DFT results

Pt3SeS5, substitutional Sb impurity at the Pt site (Sb_Pt) (next to 6 S) in a sheet, 1 of 9 replaced by rev-vdW-DF2 => calculated widest gap in the density of states around E_F 1.462 eV, calculated E_gap (HOMO-LUMO) 0.052 eV
Zr3GeO8 [I-42m], W substituting for Ge, 1 in 4 by HSE06 => calculated widest gap in the density of states around E_F 2.821 eV, calculated E_gap (HOMO-LUMO) 2.316 eV, M_tot per cell 2 Bohr magnetons, largest atomic spin magnetic moment 1.024 Bohr magnetons
InGaAlN3 [Cc], substitutional Cd impurity at the In site (Cd_In), 1 of 6 replaced by HSE06 => calculated widest gap in the density of states around E_F 2.278 eV, M_tot per cell 1 Bohr magnetons, largest atomic spin magnetic moment 0.336 Bohr magnetons
AgGaSeTe [I2_12_12_1], substitutional Cu impurity at the Ag site (Cu_Ag), 25% Cu-doped by GLLB-SC => calculated widest gap in the density of states around E_F 0.903 eV, calculated E_gap (HOMO-LUMO) 0.903 eV
Bi6WO12 [R-3], S substituting for O (next to 1 W), 1 in 24 by HLE17 => calculated widest gap in the density of states around E_F 2.247 eV, calculated E_gap (HOMO-LUMO) 2.247 eV
ZrSn3S8 [P3m1] by HSE06+D3(BJ) => calculated widest gap in the density of states around E_F 1.731 eV, calculated E_gap (HOMO-LUMO) 1.731 eV
In5AlP4As2 [P-4m2], substitutional Ga impurity at the In site (Ga_In) (next to 4 As), 1 of 20 replaced by r2SCAN => calculated widest gap in the density of states around E_F 0.951 eV, calculated E_gap (HOMO-LUMO) 0.951 eV
ordered In0.75Ga0.25Te0.25Se0.75 [R3m], substitutional Zn impurity at the Ga site (Zn_Ga), 1 of 4 replaced by r2SCAN+D3(BJ) => calculated widest gap in the density of states around E_F 0.424 eV, calculated E_gap (HOMO-LUMO) 0.000 eV
nickel tantalate [P4_2/mnm], substitutional Cd impurity at the Ta site (Cd_Ta), 1 of 8 replaced by DD-RSH-CAM => calculated widest gap in the density of states around E_F 2.390 eV, calculated E_gap (HOMO-LUMO) 1.485 eV, M_tot per cell 5 Bohr magnetons, largest atomic spin magnetic moment 1.833 Bohr magnetons
CaMgTi2O6 [R3] by HSE06 => calculated widest gap in the density of states around E_F 5.330 eV, calculated E_gap (HOMO-LUMO) 5.330 eV
tetragonal SiS2 [I-42d], In substituting for Si, 1 in 16 by DD-r2SCANH (remark: doubtful: the k-mesh, or the interpolation on it, may be too coarse) => calculated widest gap in the density of states around E_F 3.995 eV, calculated E_gap (HOMO-LUMO) 0.638 eV
Na2SrSnI6 [R3] by HSE06 => calculated widest gap in the density of states around E_F 3.727 eV, calculated E_gap (HOMO-LUMO) 3.727 eV
rutile-type zirconium oxide by PBEsol => calculated widest gap in the density of states around E_F 3.572 eV, calculated E_gap (HOMO-LUMO) 3.572 eV [experiment: ZrO2 (phase not stated): band gap 5.8 eV]
copper(I) dicyanamide [Cmcm] by HSE06+D3(BJ) => calculated widest gap in the density of states around E_F 3.417 eV, calculated E_gap (HOMO-LUMO) 3.417 eV
K4Ag2SbBi [Amm2] by HSE06 => calculated widest gap in the density of states around E_F 1.565 eV, calculated E_gap (HOMO-LUMO) 1.565 eV
copper(II) metasilicate [Pmma], substitutional Ge impurity at the O site (Ge_O) (2-fold site), 1 of 24 replaced by HSE06+D3(BJ) (remark: not the ground state) => calculated widest gap in the density of states around E_F 1.887 eV, calculated E_gap (HOMO-LUMO) 1.887 eV, M_tot per cell 8 Bohr magnetons, largest atomic spin magnetic moment 0.751 Bohr magnetons [experiment: undoped CuSiO3 (dehydrated dioptase, R-3): band gap 3.52 eV (powder, 300 K, UV-VIS reflectance)]
Ag2ZnSiS4 [Pc], Se substituting for S (site 2 of 4), 1 in 16 by HSE06 => calculated widest gap in the density of states around E_F 2.886 eV, calculated E_gap (HOMO-LUMO) 2.886 eV [experiment: undoped Ag2ZnSiS4 (Pc): optical gap 3.28 eV (at an unstated temperature, by diffuse reflectance spectroscopy)]
Ga6PAs2Sb3 [P3m1], neutral Sb-on-P antisite (Sb_P), 48-atom host supercell by B3PW91 (remark: doubtful) => calculated widest gap in the density of states around E_F 0.365 eV, calculated E_gap (HOMO-LUMO) 0.365 eV
ordered Mg0.2Cd0.8Se [I-4], substitutional Sb impurity at the Se site (Sb_Se) (next to 4 Cd), 1 of 15 replaced by HSE06 => calculated widest gap in the density of states around E_F 0.666 eV, calculated E_gap (HOMO-LUMO) 0.491 eV, M_tot per cell 1 Bohr magnetons, largest atomic spin magnetic moment 0.339 Bohr magnetons
ordered Sn0.2Ge0.6Si0.2 [Cm], substitutional Al impurity at the Ge site (Al_Ge) (site 4 of 6), 1 of 18 replaced by r2SCAN => calculated widest gap in the density of states around E_F 0.381 eV, calculated E_gap (HOMO-LUMO) 0.000 eV
ordered Mg0.75Cd0.25S [P-43m], substitutional Tl impurity at the Cd site (Tl_Cd), 1 of 8 replaced by PBEsol+D3 (remark: doubtful: the moment doesn't fit the electron count, so bands are partly filled on this k-mesh) => calculated widest gap in the density of states around E_F 1.620 eV, calculated E_gap (HOMO-LUMO) 0.000 eV
AgCd2GaS4 [Pmn2_1], substitutional Pt impurity at the Ag site (Pt_Ag), 1 of 4 replaced by HSE06 => calculated widest gap in the density of states around E_F 1.349 eV, calculated E_gap (HOMO-LUMO) 1.349 eV, M_tot per cell 1 Bohr magnetons, largest atomic spin magnetic moment 0.551 Bohr magnetons [experiment: undoped AgCd2GaS4 (Pmn21): band gap 2.15 eV (300 K)]
alpha-strontium metasilicate [C2/c], substitutional Ag impurity at the Sr site (Ag_Sr) (site 2 of 2), 1 of 6 replaced by vdW-DF-C09 => calculated widest gap in the density of states around E_F 3.478 eV, calculated E_gap (HOMO-LUMO) 0.463 eV
Fr2TlAlF6 [Fm-3m], substitutional Si impurity at the Al site (Si_Al), 1 of 4 replaced by r2SCAN => calculated widest gap in the density of states around E_F 5.779 eV, calculated E_gap (HOMO-LUMO) 0.000 eV
ordered Cd0.75Zn0.25Se0.75Te0.25 [R3m], neutral missing Te atom (V_Te), 32-atom host supercell by PBEsol => calculated widest gap in the density of states around E_F 1.152 eV, calculated E_gap (HOMO-LUMO) 1.152 eV
Rb4Sn2Te9I [Cm], near pair by HSE06 => calculated widest gap in the density of states around E_F 1.057 eV, calculated E_gap (HOMO-LUMO) 1.057 eV
InPb2I5 [Fmmm], neutral I-on-Pb antisite (I_Pb) (site 2 of 2), 32-atom host supercell by HSE06 (remark: doubtful) => calculated widest gap in the density of states around E_F 1.196 eV
In3Ga2AlAs6 [C2], substitutional Cd impurity at the In site (Cd_In) (site 1 of 2), 11.1% Cd-doped by TM => calculated widest gap in the density of states around E_F 0.402 eV, calculated E_gap (HOMO-LUMO) 0.000 eV
cinnabar (HgS) [P3221] by r2SCAN0 => calculated widest gap in the density of states around E_F 3.069 eV, calculated E_gap (HOMO-LUMO) 3.069 eV [experiment: band gap 2.0 eV (red form)]
K2MgCl2I2 [I4/mmm], neutral H interstitial, 35-atom cell by HISS => calculated widest gap in the density of states around E_F 3.971 eV, calculated E_gap (HOMO-LUMO) 3.971 eV, M_tot per cell 1 Bohr magnetons, largest atomic spin magnetic moment 0.797 Bohr magnetons
C-type yttrium(III) oxide, substitutional In impurity at the Y site (In_Y) (site 1 of 2), 1 of 16 replaced by MVS => calculated widest gap in the density of states around E_F 4.495 eV, calculated E_gap (HOMO-LUMO) 4.495 eV [experiment: undoped Y2O3 (Ia-3): band gap 5.5 eV]
CdZn5S5Se [R3], neutral Se-on-S antisite (Se_S) (site 3 of 3), 48-atom host supercell by HSE06 => calculated widest gap in the density of states around E_F 2.889 eV, calculated E_gap (HOMO-LUMO) 2.889 eV